CsCl-type ScPd by BLYP -> volume 18.8 Å³/atom; vs measured: volume 17.69 Å³/atom (diffraction)
Cu2InGaO4 [P2/m] by PET-OMAD-S (machine-learned potential) -> volume 12.2 Å³/atom
ScAgGa [Imm2] by DFT (PBEsol) -> volume 18.0 Å³/atom
Au2SnInSb [P3m1] by r2SCAN+SOC -> volume 24.3 Å³/atom
monoclinic Ga2S3 [Cc], at 2 GPa by DFT (LDA) -> volume 19.7 Å³/atom; vs measured: Ga2S3 (Cc) at ambient pressure: volume 21.34 Å³/atom (294 K, diffraction)
MoIr [P4/mmm] by HSEsol -> volume 14.3 Å³/atom; vs measured: MoIr (Pmma): volume 14.64 Å³/atom (diffraction)
Rb2TiCl4Br2 [I4/mmm] by DFT (PBEsol) -> volume 28.6 Å³/atom
GaAlBN3 [Imm2] by hybrid DFT (HSE06) -> volume 9.0 Å³/atom
Pb2O3 [P21/c], +2% uniaxial strain along [100] by DFT (r2SCAN) -> volume 15.8 Å³/atom; vs measured: unstrained Pb2O3 (P21/c): volume 15.28 Å³/atom (diffraction)
ordered Sn0.75Ge0.25S [Pm] by DFT (LDA) -> volume 22.1 Å³/atom
PF3 [Ama2], pressure: 2 GPa by rVV10 -> volume 14.5 Å³/atom
In5GaAs3PSb2 [P1] by HISS -> volume 28.4 Å³/atom